Calculated properties

Within PBEsol, Mn3SnC [Pm-3m, no. 221] (biaxial ε_∥ = -2.4%, (111) plane) is found to have a lattice constant a of 3.808 Å, a density of 8.902 g/cm³, a mean distance to the nearest neighbour of 2.053 Å, a shortest distance from Mn to its first shell of neighbours of 1.904 Å, a longest distance from Mn to its first shell of neighbours of 1.904 Å and a strain normal to the (111) plane of 2.042 %. Measurements on unstrained Mn3SnC (cubic antiperovskite, Pm-3m) find a = 3.997 Å (300 K, powder XRD).